Formula & Space group & System & Theory & Remark & Result & measured \\
\hline
LaBiFe2O6 & No. 155 & - & MACE-MPA-0 (machine-learned potential) & - & V/N 12.5 Å³ per atom & - \\
Al3GaP4 & No. 215 & - & PBE+SOC & - & calculated band-gap energy 1.61 eV & - \\
SnSiC2 & No. 115 & biaxially strained by +1.5% in the (110) plane & PBE+D3 & doubtful & V/N 13.2 Å³ per atom & - \\
BScN2 & No. 115 & - & PET-OMAD-S (machine-learned potential) & - & formation energy from the elements -0.86 eV/atom & - \\
MgCd2CoO4 & R3m & - & CHGNet 0.3.0 (machine-learned potential) & not the ground state & isotropic shear modulus μ (Hill approximation) 22.19 GPa; Young's modulus (Voigt–Reuss–Hill average) 61.39 GPa; C11 119.7 GPa; C12 65.07 GPa; C13 67.27 GPa; C33 160.4 GPa & - \\
beta-quartz SiO2 & - & biaxially strained by +4.5% in the (0001) plane & PBEsol & - & calculated lowest direct band-gap energy E_dir 5.676 eV & unstrained SiO2 (P42/mnm): optical gap 8.75 eV (single crystal, 290 K, optical absorption threshold) \\
GeS2-II & - & biaxially strained by -1.5% in the (110) plane & PBE0@PBE & - & calculated band-gap energy 4.11 eV & unstrained GeS2 (phase not stated): band gap 3.4 eV \\
CdHgSeTe & No. 160 & biaxially strained by +3% in the (0001) plane & PBEsol+D3(BJ) & - & calculated band-gap energy 0.00 eV & - \\
Ba4BiSb & No. 107 & biaxially strained by -2.4% in the (001) plane & LDA & - & calculated band-gap energy 0.00 eV & - \\
Sn4S5Se3 & - & two-dimensional crystal & SCAN & doubtful & electron affinity (EA) 5.04 eV & - \\
Sn3Ge2SiN8 & No. 6 & - & r²SCAN & - & calculated lowest direct band-gap energy E_dir 1.474 eV & - \\
HfZrCN & No. 10 & -1.5% [001] uniaxial strain, lateral dimensions fixed & PBEsol & - & mean distance to the closest neighbouring atom 2.269 Å; shortest center-to-vertex distance in the N coordination polyhedron 2.276 Å; distance from nitrogen to the furthest atom in its first coordination sphere 2.297 Å & - \\
Mg5Hg2SeTe6 & No. 44 & - & PET-MAD-S 1.6+D3(BJ) (machine-learned potential) & - & formation energy from the elements -0.86 eV/atom & - \\
Ni5Cu3In4 & No. 156 & uniaxial strain ∥ [0001]: -2% & LDA & - & mean density of states in a window of roughly ±0.4 eV centred on EF 0.536 states/eV per atom & - \\
HfRu2N3 & No. 164 & - & r²SCAN & - & volumetric mass density 11.44 g/cm³; mean distance to the closest neighbouring atom 2.159 Å; a-axis lattice constant 3.246 Å; c 6.723 Å; Ru-site bond length averaged over the 6 nearest neighbours 2.163 Å & - \\
PtNi3GeSi3 & No. 6 & - & PET-OMAD-S (machine-learned potential) & - & V/N 12.9 Å³ per atom & - \\
PbZn4Se5 & I4/mmm & at 2 GPa & PBEsol & - & change in cell volume -2.689 % & - \\
YC2 & No. 191 & - & PW91 & - & mean density of states in a window of roughly ±0.2 eV centred on EF 0.457 states/eV per atom & - \\
TiHf2Si6 & No. 21 & - & PBEsol & - & formation energy from the elements -0.60 eV/atom & - \\
Na3TlF6 & No. 225 & - & r²SCAN & - & volumetric mass density 4.084 g/cm³; mean distance to the closest neighbouring atom 2.320 Å; a-axis lattice constant 8.573 Å; Tl-site bond length averaged over the 6 nearest neighbours 2.142 Å & - \\
SnMoS2Se2 & No. 8 & - & rVV10 & - & V/N 23.7 Å³ per atom & - \\
TiSSe & - & two-dimensional crystal, keeping the HfSSe lattice & HSE06 & doubtful & electron affinity (EA) 5.15 eV & - \\
Au2CuSn & No. 25 & - & MACE-MPA-0 (machine-learned potential) & - & compression modulus 83 GPa & - \\
hexagonal Li3P & No. 194 & - & RPBE+D3 & - & calculated band-gap energy 0.72 eV & - \\
Al5P3As2 & No. 119 & biaxially strained by -0.75% in the (110) plane & PBEsol & without LO-TO splitting & highest optical phonon frequency at Γ 453 cm^-1 & - \\
ZrAlPb2 & No. 51 & - & LDA & - & volumetric mass density 9.640 g/cm³; mean distance to the closest neighbouring atom 2.984 Å; a-axis lattice constant 8.312 Å; cell parameter along the b axis 4.245 Å; c 5.200 Å; Al-site bond length averaged over the 12 nearest neighbours 3.221 Å & - \\
Zr4CN3 & Cmmm & - & TPSS & - & mean density of states in a window of roughly ±0.2 eV centred on EF 0.284 states/eV per atom & - \\
ZnCdIn4Se8 & No. 5 & uniaxial strain ∥ [001]: +1% & r²SCAN & - & average electron effective mass 0.15 m_0 & - \\
TiBiSc2O6 & No. 146 & - & CHGNet 0.3.0 (machine-learned potential) & - & V/N 12.7 Å³ per atom & - \\
CdZnS2 & No. 156 & - & PBEsol & without LO-TO splitting & highest optical phonon frequency at Γ 326 cm^-1 & - \\
B3 AlAs & - & - & PBE & without LO-TO splitting & highest optical phonon frequency at Γ 346 cm^-1 & highest zone-centre phonon 363 cm⁻¹ (zinc blende, Raman) \\
L10 PtHg & - & - & PBEsol & - & mean density of states in a window of roughly ±0.2 eV centred on EF 0.272 states/eV per atom; isotropic shear modulus μ (Hill approximation) 40.37 GPa; Young's modulus (Voigt–Reuss–Hill average) 112.6 GPa; C11 247.6 GPa; C12 126.3 GPa; C13 160.4 GPa & - \\